DFT results

At the PBE+D3(BJ) level, Al₂B₃GaN₆ in Amm2, #38 (at 3 GPa) shows an a-axis lattice constant of 5.851 Å, a lattice constant b of 2.888 Å, a length of lattice vector c of 14.99 Å, a crystallographic density Dx of 3.150 g/cm^3, a nearest-neighbor distance averaged over all atoms of 1.661 Å and a shortest B–neighbor distance in the first coordination shell of 1.663 Å. According to MACE-MPA-0 (machine-learned potential), ordered Ta₀.₄Nb₀.₆C in C2/m, #12 has an E_form of -0.6 eV atom⁻¹. According to PBEsol, ordered Sn₀.₁₂₅Si₀.₃₇₅Ge₀.₅ in I-42m, #121 (+2.4% shear strain between [001] and [110]) has an elastic strain energy of 2.474 meV/atom and a σ_shear of 1.447 GPa. According to MACE-MPA-0 (machine-learned potential), Ni3Ag3Sn2 in R3m has a frequency of the lowest Γ-point optical mode (negative values denote imaginary frequencies) of 31.28 cm⁻¹. At the LDA level, tetragonal OPb shows a theoretical band-gap energy of 1.0 eV. In the lab, it shows a band gap of 1.94 eV (an indirect gap, at 300 K, by optical absorption, on a single crystal). According to HSE06@PBE, ordered Ta₀.₇₅Nb₀.₂₅NO in Cm, #8 (-1% biaxial strain in the (100) plane) has a theoretical band-gap energy of 3.5 eV. At the LDA level, CaIn₂ in P6₃/mmc, #194 shows a density of states within about 0.2 eV of the Fermi energy of 0.174 states/eV per atom. At the MEAM (force field) level, AlN in P6₃/mmc, #194 shows a volume per atom of 9 Å³/atom. In experiments on AlN (P63mc), the volume is 10.43 Å³/atom (diffraction). At the WC level, ordered Na₀.₅Li₀.₅BiO₃ in R3, #146 (remark: doubtful) shows a hole effective mass (harmonic mean over directions) of 4.814 m_0. According to PBE, lambda-O₅Ta₂ (at 10 GPa) (remark: doubtful: it includes the strain energy of another functional's geometry) has an enthalpy relative to the I4/mmm phase of -480.6 meV/atom. According to r2SCAN, YScO3 in P3m1 has a theoretical band-gap energy of 4.2 eV. Measurements on YScO3 (phase not stated) find a band gap of 5.8 eV (film, co-sputtered on Ge). At the GLLB-SC level, a 2D sheet of PbS₂Sn (+1.5% biaxial strain in its plane) shows a theoretical band-gap energy of 2.7 eV.